Computed values

chalcopyrite GeP2Zn
functional: r2SCAN+rVV10
volume: 19.7 Å³/atom
observed: volume 20.05 Å³/atom (diffraction)

O15Pb5Ti4Zr (Cmm2)
functional: HSE06
calculated band gap: 3.21 eV